Simulation summary

1. Al4Te4BrClI2 [P1]: HSE06+D3(BJ) average electron effective mass 0.32 m_0
2. Hg$_{4}$MgSe$_{2}$Te$_{3}$ [Imm2, orthorhombic]: N12-SX computed band-gap energy 0.21 eV
3. InGa$_{4}$AsP$_{4}$ [R3m, rhombohedral]: GGA-PBEsol volume 21.6 Å^3/atom
4. KAg$_{2}$Sb [Fm$\bar{3}$m, cubic]: PET-OMat-S (machine-learned potential) isotropic shear modulus μ (Hill approximation) 4.28 GPa, Hill-averaged Young's modulus 12.36 GPa, elastic stiffness coefficient c$_{11}$ 45.96 GPa, elastic stiffness coefficient c$_{12}$ 32.96 GPa, elastic stiffness coefficient c$_{44}$ 3.21 GPa, Poisson's ratio ν$_{H}$ in the Hill approximation 0.445
5. Hg$_{4}$ZnS$_{2}$Te$_{3}$ [R3m, rhombohedral], on the lattice of Cd4ZnS2Te3: PET-MAD-S 1.6 (machine-learned potential) lowest q = 0 optical phonon frequency ν$_{opt}$ (minus sign if imaginary) 16.06 cm^-1
6. ordered AlAs$_{0.6}$Sb$_{0.4}$ [Imm2, orthorhombic], on the lattice of Ga5As3Sb2: HISS+SOC computed direct gap E$_{g}$,dir 1.551 eV
7. KHI$_{2}$ [P6$_{3}$/mmc, hexagonal]: r²SCAN+D3(BJ) ΔH$_{f}$ -0.99 eV per atom
8. TaNb2Sn3Se6 [P-62m]: GGA-PBEsol ΔH$_{f}$ -0.70 eV per atom
9. Hf2Si [I4/mcm], -2% uniaxial strain along [110]: HSE06 hybrid DFT computed band-gap energy 0.00 eV
10. Hg$_{3}$ZnS$_{2}$Te$_{2}$ [Pmm2, orthorhombic], +1.2% biaxial strain in the (001) plane: GGA-PBEsol volume 28.2 Å^3/atom
11. ZrRuTe [F-43m], +0.8% uniaxial strain along [111]: DFT-LDA strain-induced change in total energy 0.675 meV/atom, stress along the uniaxial loading direction (positive for tension) 1.373 GPa
12. AgTeF6 [Fm-3m], +0.8% biaxial strain in the (111) plane: HISS electronic DOS in a window of about ±0.2 eV centered on the Fermi energy 0.239 states/eV per atom, strain-induced change in total energy 0.106 meV/atom, average of the two in-plane principal stresses (tension taken as positive) 0.093 GPa
13. ZnAlAsSe [R3m]: DFT-LDA volume 22.0 Å^3/atom
14. In$_{4}$GaNAs$_{4}$ [I$\bar{4}$, tetragonal]: r2SCAN meta-GGA ΔH$_{f}$ -0.30 eV per atom
15. Ag2B [Pnnm]: r2SCAN meta-GGA (remark: doubtful: it relaxed to a cell whose proportions differ from the given one's by over 8%) lowest q = 0 optical phonon frequency ν$_{opt}$ (minus sign if imaginary) -72.53 cm^-1
16. Cd2PbS3 [P63mc]: vdW-DF-cx computed band-gap energy 1.50 eV
17. CaSc2Ni3 [P4/mmm]: SevenNet-l3i5 (machine-learned potential) (remark: without LO-TO splitting) maximum zone-center phonon frequency (no LO-TO splitting) 242 cm^-1
18. VTiCN [R3m, rhombohedral], at 7.5 GPa: HISS (remark: without LO-TO splitting) maximum zone-center phonon frequency (no LO-TO splitting) 780 cm^-1
19. CdSb$_{2}$PbO$_{6}$ [R3, rhombohedral]: SevenNet-l3i5 (machine-learned potential) ΔH$_{f}$ -1.09 eV per atom
20. CoSnF$_{6}$ [R$\bar{3}$, rhombohedral]: MS0 computed band-gap energy 2.51 eV
21. FeCo$_{2}$AlC [P4/mmm, tetragonal]: r2SCAN meta-GGA computed band-gap energy 0.00 eV
22. Zn4HgSeTe4 [I-4]: r2SCAN meta-GGA volume 28.5 Å^3/atom
23. TaNiIr$_{2}$ [I$\bar{4}$m2, tetragonal]: GGA-PBEsol lowest q = 0 optical phonon frequency ν$_{opt}$ (minus sign if imaginary) 100.1 cm^-1
24. lanthanum vanadate (LaVO$_{4}$) [I4$_{1}$/a, tetragonal], started as C2/c: r2SCAN meta-GGA bulk modulus 134 GPa [observed: LaVO4 (P21/c): bulk modulus 99 GPa (equation of state)]
25. Mo$_{2}$AuC [P6$_{3}$/mmc, hexagonal]: GGA-PBEsol computed band-gap energy 0.00 eV
26. Cd$_{2}$Be$_{2}$S$_{3}$Se [R3m, rhombohedral], -0.5% uniaxial strain along [1-100]: GGA-PBEsol lowest q = 0 optical phonon frequency ν$_{opt}$ (minus sign if imaginary) 32.86 cm^-1, average high-frequency dielectric constant 6.151, directionally averaged long-wavelength refractive index 2.480
27. WNi2Al [P63/mmc]: SevenNet-0 (machine-learned potential) isotropic shear modulus μ (Hill approximation) 43.17 GPa, Hill-averaged Young's modulus 120.5 GPa, elastic stiffness coefficient c$_{11}$ 247.8 GPa, elastic stiffness coefficient c$_{12}$ 191.0 GPa, elastic stiffness coefficient c$_{13}$ 137.3 GPa, elastic stiffness coefficient c$_{33}$ 311.7 GPa
28. ZrAgAl2 [P4/mmm]: EAM (force field) bulk modulus 78 GPa
29. Hg3PtSn8 [Pm-3m]: r²SCAN+SOC ΔH$_{f}$ 0.07 eV per atom
30. LaPt$_{4}$Al$_{3}$ [R$\bar{3}$m, rhombohedral], +0.75% biaxial strain in the (11-20) plane: r2SCAN meta-GGA lowest q = 0 optical phonon frequency ν$_{opt}$ (minus sign if imaginary) 65.17 cm^-1
31. AgPtSb [F$\bar{4}$3m, cubic]: GGA-PBEsol (remark: doubtful: two programs disagree under PBEsol) λ 1.261
32. AuSbS$_{2}$ [P$\bar{1}$, triclinic]: r2SCAN meta-GGA volume 27.6 Å^3/atom